Simulation summary

NaBaVF₆ (P312), +1% (0001) biaxial strain by rSCAN -> largest atomic spin magnetic moment 1.822 Bohr magnetons
NaFeAlH₆ (P312) by GLLB-SC -> effective mass of electrons 1.14 m_e
Hf₄AlC₂Se (P6̄m2), +1.5% (0001) biaxial strain by PBEsol -> D(E) averaged from about 0.2 eV below to about 0.2 eV above EF 0.195 states/eV per atom, energy relative to the unstrained structure 6.889 meV/atom, average in-plane stress (tensile positive) 4.763 GPa
SnS (Pmn21) by PET-OMat-S (machine-learned potential) (remark: doubtful: it includes the strain energy of another functional's geometry) -> E_f -0.43 eV atom⁻¹ [experimental value: SnS (Pnma): formation enthalpy -100 kJ/mol (298 K)]
Pb₂SeTe, ultrathin sheet, constrained to the Sn₂SeTe lattice by r2SCAN (remark: doubtful) -> conduction band minimum below the vacuum level 3.63 eV
Ga₃Al₃N₄As₂ (P3m1) by PBEsol -> calculated band-gap energy 0.00 eV
InSnGaF₆ (P3) by HSE06 -> calculated smallest valence-to-conduction band gap at the same k-point 4.153 eV
ZrCuSiP (P4/nmm) by HSE06 (remark: doubtful: it includes the strain energy of another functional's geometry) -> E_f -0.82 eV atom⁻¹
IrRe₃ (Pm3̄m) by PET-OMat-S (machine-learned potential) -> arithmetic mean of the Voigt and Reuss shear moduli 171.7 GPa, Hill-averaged Young's modulus 442.1 GPa, C11 491.7 GPa, C12 275.0 GPa, C44 233.7 GPa, Poisson's ratio from the Hill-averaged bulk and shear moduli 0.288
barium hexafluorostannate (Fm3̄m), -1.6% (111) biaxial strain by HSE06 -> effective mass of electrons 0.68 m_e
Ag₄Zn₂SnSiO₈ (P1), (100) in-plane biaxial strain of -2.4%, no out-of-plane cell relaxation by r2SCAN -> energy relative to the unstrained structure 12.78 meV/atom, average in-plane stress (tensile positive) -6.059 GPa
Fe3PtPdNi7 (Pmmm), +5.4% shear strain between [010] and [001] by BEEF-vdW -> calculated band-gap energy 0.00 eV
Al₆GaP₄As₃ (R3m), -1.6% (0001) biaxial strain by HSE06 -> lattice constant a 3.867 Å, cell parameter along the c axis 67.92 Å, density ρ 3.287 g/cc, mean NN distance 2.378 Å, minimum first-shell distance around As 2.402 Å, first-shell As bond distance (max.) 2.452 Å
Sr₂CdH₆ (P3̄m1), constrained to the Sr₂MgH₆ lattice by PBEsol -> K0 59 GPa
SrPb₂SnTe₃S (Pm), uniaxial strain ∥ [100]: -1% by LAK -> effective mass of electrons 0.31 m_e
ZrVPt₂Se₈ (P2/m) by rVV10 -> D(E) averaged from about 0.4 eV below to about 0.4 eV above EF 0.436 states/eV per atom, spin polarization P close to the Fermi level 40.31 %, largest atomic spin magnetic moment 1.342 Bohr magnetons
Ir₄HgTl₃ (P4/mmm) by LDA -> calculated band-gap energy 0.00 eV
Ga₄GeSe₃ (P2/c) by SevenNet-0 (machine-learned potential) -> volume per atom 20.6 Å3/atom
Sn5STe4 (R-3m), on the lattice of Ge5STe4 by r2SCAN -> D(E) averaged from about 0.2 eV below to about 0.2 eV above EF 0.124 states/eV per atom
Sn3Ge2 (Cm) by GFN1-xTB (tight binding) -> volume per atom 20.1 Å3/atom
In₄Al₃Sb₂As₅ (R3m), -1.6% (101̄0) biaxial strain by PBEsol -> energy relative to the unstrained structure 4.360 meV/atom, average in-plane stress (tensile positive) -1.664 GPa
Cd2Mg6S5Te3 (P3m1), -0.5% biaxial strain in the (0001) plane by HSE06 -> lattice constant a 4.217 Å, cell parameter along the c axis 27.93 Å, density ρ 3.528 g/cc, mean NN distance 2.545 Å, minimum first-shell distance around Mg 2.436 Å, first-shell Mg bond distance (max.) 2.794 Å
MnCo₃ (P6̄m2) by PBEsol (remark: doubtful) -> K0 240 GPa
Ag₂SbGaTe₄ (Aem2) by HSE06 -> calculated band-gap energy 0.85 eV
Sn₂Se (P6₃/mmc) by r2SCAN -> density ρ 6.599 g/cc, mean NN distance 2.957 Å, lattice constant a 3.775 Å, cell parameter along the c axis 12.90 Å, mean Sn-site bond distance (CN = 6) 3.119 Å
cesium hexafluoroaluminate (I4/mmm) by SCAN -> calculated band-gap energy 6.58 eV
TaMoRh₈ (Cmmm), -2% (001) biaxial strain by HSE06 -> calculated band-gap energy 0.00 eV
α-tellurium dioxide (P4₁2₁2), +2% (001) biaxial strain by DD-RSH-CAM -> calculated smallest valence-to-conduction band gap at the same k-point 4.774 eV, median optical transition energy E_med 8.083 eV [experimental value: unstrained TeO2 (alpha-TeO2 (paratellurite), P41212): smallest direct gap 3.79 eV (powder, diffuse reflectance spectroscopy)]
Pb4S3Te (C2/m) by r2SCAN (remark: doubtful) -> effective mass of electrons 0.16 m_e
CoRu₂Cu (P4/mmm) by SevenNet-0 (machine-learned potential) -> arithmetic mean of the Voigt and Reuss shear moduli 15.07 GPa, Hill-averaged Young's modulus 44.05 GPa, C11 245.3 GPa, C12 175.4 GPa, C13 157.7 GPa, C33 235.0 GPa
Ca2CoCuN2 (Pmmm) by HSE06 -> calculated band-gap energy 1.38 eV
PtCoNi₂Si₈ (R3̄m), external pressure of 6 GPa by HSE06 -> D(E) averaged from about 0.4 eV below to about 0.4 eV above EF 0.131 states/eV per atom